Simulation summary

When W2S3Se (space group P-3m1) (P-3m1 order with 20% unlike pairs) is calculated with PBE+D3(BJ), the ρ_calc is 8.349 g/cc, the nearest-neighbor distance averaged over all atoms is 2.430 angstrom, the a-axis length is 3.184 angstrom and the length of lattice vector c is 24.60 angstrom. When tetragonal Nb2MnFe (space group P4/mmm, tetragonal) is calculated with DFT-PBE, the ρ_calc is 8.552 g/cc, the nearest-neighbor distance averaged over all atoms is 2.652 angstrom, the a-axis length is 3.069 angstrom, the length of lattice vector c is 6.115 angstrom and the average distance from the Nb site to its 8 nearest neighbors is 2.654 angstrom. When orthorhombic Nd2CoO4 (space group Fmmm, orthorhombic) is calculated with DFT-PBEsol (remark: not the ground state), the ρ_calc is 8.093 g/cc, the nearest-neighbor distance averaged over all atoms is 2.066 angstrom, the a-axis length is 5.212 angstrom, the b lattice parameter is 5.272 angstrom, the length of lattice vector c is 12.29 angstrom and the average distance from the Co site to its 4 nearest neighbors is 1.853 angstrom. We ran DFT-PBEsol on HfZrO4 (space group P21/c) and found that its ρ_calc is 7.369 g/cc, its nearest-neighbor distance averaged over all atoms is 2.079 angstrom, its a-axis length is 5.807 angstrom, its b lattice parameter is 4.832 angstrom, its length of lattice vector c is 5.806 angstrom and its conventional unit cell angle β is 112.6 °. When AlN (graphite-like (g-AlN), P63/mmc) is measured, a = 3.08 Å (film, few-monolayer epitaxial layer on nitrided Si(111)). When AlN (wurtzite, P63mc) is measured, the density is 3230 kg/m³ (300 K). When hexagonal AlN (space group P6_3/mmc, hexagonal) is calculated with r2SCAN+rVV10, the ρ_calc is 2.230 g/cc, the nearest-neighbor distance averaged over all atoms is 1.792 angstrom, the a-axis length is 3.104 angstrom, the length of lattice vector c is 7.317 angstrom and the average distance from the Al site to its 3 nearest neighbors is 1.792 angstrom. In experiments on ZrSnTe (P4/nmm), the density is 7.826 g/cm³ (tetragonal, calculated from X-ray cell) and a = 4.055, c = 8.711 Å. When tetragonal ZrSnTe (space group P4/nmm, tetragonal) is calculated with DFT-PBE, the ρ_calc is 7.565 g/cc, the nearest-neighbor distance averaged over all atoms is 3.020 angstrom, the a-axis length is 4.104 angstrom, the length of lattice vector c is 8.797 angstrom and the average distance from the Sn site to its 8 nearest neighbors is 3.002 angstrom. When rhombohedral Y4InN5 (space group R-3m, rhombohedral) is calculated with DFT-r2SCAN, the ρ_calc is 6.302 g/cc, the nearest-neighbor distance averaged over all atoms is 2.418 angstrom, the a-axis length is 3.447 angstrom, the length of lattice vector c is 41.53 angstrom and the average distance from the Y site to its 6 nearest neighbors is 2.433 angstrom. When trigonal HfWN2 (space group P-3m1, trigonal) is calculated with DFT-PBE, the ρ_calc is 14.70 g/cc, the nearest-neighbor distance averaged over all atoms is 2.227 angstrom, the a-axis length is 2.939 angstrom, the length of lattice vector c is 5.893 angstrom and the average distance from the W site to its 6 nearest neighbors is 2.205 angstrom. When monoclinic HfGe3O8 (space group C2/m, monoclinic) is calculated with DFT-PBE, the ρ_calc is 6.887 g/cc, the nearest-neighbor distance averaged over all atoms is 1.935 angstrom, the a-axis length is 9.110 angstrom, the b lattice parameter is 6.045 angstrom, the length of lattice vector c is 4.593 angstrom and the conventional unit cell angle β is 91.03 °. When ZrSiO (space group P4/nmm) is calculated with DFT-PBEsol, the ρ_calc is 5.755 g/cc, the nearest-neighbor distance averaged over all atoms is 2.232 angstrom, the a-axis length is 3.279 angstrom, the length of lattice vector c is 7.264 angstrom and the average distance from the O site to its 5 nearest neighbors is 2.348 angstrom. We ran DFT-PBE on Au2P (space group Fd-3m) and found that its ρ_calc is 12.22 g/cc, its nearest-neighbor distance averaged over all atoms is 2.891 angstrom, its a-axis length is 7.731 angstrom and its average distance from the P site to its 16 nearest neighbors is 3.241 angstrom. We ran DFT-PBE on tetragonal ScTaO4 (space group P-4m2, tetragonal) and found that its ρ_calc is 7.407 g/cc, its nearest-neighbor distance averaged over all atoms is 2.024 angstrom, its a-axis length is 3.519 angstrom, its length of lattice vector c is 5.247 angstrom and its average distance from the Sc site to its 4 nearest neighbors is 2.064 angstrom. When GaAlNAs (space group R3m) is calculated with r2SCAN+rVV10, the ρ_calc is 4.613 g/cc, the nearest-neighbor distance averaged over all atoms is 2.030 angstrom, the a-axis length is 3.027 angstrom, the length of lattice vector c is 25.26 angstrom and the average distance from the As site to the atoms in its nearest-neighbour shell is 2.467 angstrom. When GaIn2P3 (space group Cmcm) is calculated with DFT-PBEsol, the ρ_calc is 4.744 g/cc, the nearest-neighbor distance averaged over all atoms is 2.443 angstrom, the a-axis length is 4.279 angstrom, the b lattice parameter is 22.40 angstrom, the length of lattice vector c is 5.730 angstrom and the average distance from the P site to its 3 nearest neighbors is 2.482 angstrom. When tetragonal LiVBr4 (space group I4_1md, tetragonal) is calculated with DFT-PBEsol, the ρ_calc is 4.428 g/cc, the nearest-neighbor distance averaged over all atoms is 2.500 angstrom, the a-axis length is 8.557 angstrom, the length of lattice vector c is 7.734 angstrom and the average distance from the Br site to its 3 nearest neighbors is 2.579 angstrom. We ran DFT-PBE on monoclinic Li2Mn3VO8 (space group C2/m, monoclinic) and found that its ρ_calc is 4.207 g/cc, its nearest-neighbor distance averaged over all atoms is 1.927 angstrom, its a-axis length is 9.981 angstrom, its b lattice parameter is 5.938 angstrom, its length of lattice vector c is 5.812 angstrom and its conventional unit cell angle β is 125.0 °. We ran DFT-PBEsol on orthorhombic Ba3ZrTi2O9 (space group Cmm2, orthorhombic) and found that its ρ_calc is 6.090 g/cc, its nearest-neighbor distance averaged over all atoms is 2.111 angstrom, its a-axis length is 5.697 angstrom, its b lattice parameter is 17.10 angstrom, its length of lattice vector c is 4.159 angstrom and its average distance from the Zr site to its 6 nearest neighbors is 2.091 angstrom. When InBNP (space group P3m1) is calculated with DFT-PBE, the ρ_calc is 5.016 g/cc, the nearest-neighbor distance averaged over all atoms is 1.828 angstrom, the a-axis length is 3.375 angstrom, the length of lattice vector c is 5.726 angstrom and the average distance from the In site to its 3 nearest neighbors is 2.159 angstrom. When Co6Zn2BN (space group P4/mmm) is calculated with DFT-PBE, the ρ_calc is 7.980 g/cc, the nearest-neighbor distance averaged over all atoms is 2.010 angstrom, the a-axis length is 3.757 angstrom, the length of lattice vector c is 7.507 angstrom and the average distance from the Co site to its 2 nearest neighbors is 1.878 angstrom. We ran DFT (LDA) on hexagonal ZrClF (space group P6_3/mmc, hexagonal) and found that its ρ_calc is 3.752 g/cc, its nearest-neighbor distance averaged over all atoms is 2.199 angstrom, its a-axis length is 4.234 angstrom, its length of lattice vector c is 8.303 angstrom and its average distance from the Zr site to its 2 nearest neighbors is 2.076 angstrom. We ran DFT-PBE on tetragonal TiZrC2 (space group P4/mmm, tetragonal) and found that its ρ_calc is 5.768 g/cc, its nearest-neighbor distance averaged over all atoms is 2.266 angstrom, its a-axis length is 3.219 angstrom, its length of lattice vector c is 4.531 angstrom and its average distance from the Zr site to its 6 nearest neighbors is 2.273 angstrom. We ran DFT-r2SCAN on Mg3HgSe2Te2 (space group Pmmm) and found that its ρ_calc is 5.845 g/cc, its nearest-neighbor distance averaged over all atoms is 2.840 angstrom, its a-axis length is 4.129 angstrom, its b lattice parameter is 5.697 angstrom, its length of lattice vector c is 8.293 angstrom and its average distance from the Hg site to its 6 nearest neighbors is 2.970 angstrom. In the lab, ZnS (P63mc) shows a density of 4.099 g/cm³ (6H) and a = 3.82, c = 18.71 Å (6H). We ran DFT-r2SCAN on 6H-ZnS (started as P63mc) and found that its ρ_calc is 4.133 g/cc, its nearest-neighbor distance averaged over all atoms is 2.333 angstrom, its a-axis length is 3.809 angstrom, its length of lattice vector c is 18.69 angstrom and its shortest interatomic distance involving Zn is 2.333 angstrom. When hexagonal Ca2Y2CSb2 (space group P-6m2, hexagonal) is calculated with DFT-PBEsol, the ρ_calc is 4.323 g/cc, the nearest-neighbor distance averaged over all atoms is 2.738 angstrom, the a-axis length is 4.326 angstrom, the length of lattice vector c is 12.17 angstrom and the average distance from the Sb site to its 6 nearest neighbors is 3.078 angstrom. When RuCo (space group R-3m) is calculated with DFT-PBEsol, the ρ_calc is 11.02 g/cc, the nearest-neighbor distance averaged over all atoms is 2.499 angstrom, the a-axis length is 2.599 angstrom, the length of lattice vector c is 24.74 angstrom and the average distance from the Co site to its 12 nearest neighbors is 2.549 angstrom. We ran DFT-r2SCAN on ThAu2Ge2 (space group P4/nmm) and found that its ρ_calc is 12.43 g/cc, its nearest-neighbor distance averaged over all atoms is 2.702 angstrom, its a-axis length is 4.482 angstrom, its length of lattice vector c is 10.26 angstrom and its average distance from the Au site to the atoms in its nearest-neighbour shell is 2.592 angstrom. We ran DFT-PBEsol on trigonal In2AsSb (space group P3m1, trigonal) and found that its ρ_calc is 5.632 g/cc, its nearest-neighbor distance averaged over all atoms is 2.698 angstrom, its a-axis length is 4.453 angstrom, its length of lattice vector c is 21.96 angstrom and its average distance from the In site to its 4 nearest neighbors is 2.735 angstrom. We ran PBE+D3(BJ) on monoclinic TiPtSe4 (space group P2/m, monoclinic) and found that its ρ_calc is 7.465 g/cc, its nearest-neighbor distance averaged over all atoms is 2.539 angstrom, its a-axis length is 5.645 angstrom, its b lattice parameter is 3.644 angstrom, its length of lattice vector c is 6.046 angstrom and its conventional unit cell angle β is 91.64 °. Measurements on NbSiAs (P4/nmm) find a = 3.491, c = 7.899 Å (diffraction). When tetragonal NbSiAs (space group P4/nmm, tetragonal) is calculated with DFT-PBE, the ρ_calc is 6.635 g/cc, the nearest-neighbor distance averaged over all atoms is 2.620 angstrom, the a-axis length is 3.511 angstrom, the length of lattice vector c is 7.957 angstrom and the average distance from the Nb site to its 9 nearest neighbors is 2.707 angstrom. Measurements on TaRu (L1_0, P4/mmm) find a density of 14.83 g/cm³. When rhombohedral TaRu (space group R-3m, rhombohedral) is calculated with DFT-r2SCAN, the ρ_calc is 14.43 g/cc, the nearest-neighbor distance averaged over all atoms is 2.706 angstrom, the a-axis length is 3.004 angstrom, the length of lattice vector c is 12.46 angstrom and the shortest interatomic distance involving Ru is 2.706 angstrom. In the lab, unstrained Ge3N4 (rhombohedral, R-3) shows a density of 5.29 g/cm³ (X-ray). We ran DFT-PBE on Ge3N4 (space group I-43d) (-0.75% biaxial strain in the (110) plane) and found that its ρ_calc is 5.663 g/cc, its nearest-neighbor distance averaged over all atoms is 1.856 angstrom, its shortest center-to-vertex distance in the Ge coordination polyhedron is 1.855 angstrom, its longest Ge–X distance (X = first-shell neighbor) is 1.863 angstrom and its lattice strain perpendicular to the (110) planes is 0.422 %. When cubic Cs2PbSnBr6 (space group Fm-3m, cubic) (-0.8% uniaxial strain along [001]) is calculated with DFT-r2SCAN, the ρ_calc is 4.397 g/cc, the nearest-neighbor distance averaged over all atoms is 3.155 angstrom, the shortest center-to-vertex distance in the Cs coordination polyhedron is 4.145 angstrom, the longest Cs–X distance (X = first-shell neighbor) is 4.164 angstrom and the avg. transverse strain ε_T is 0.104 %.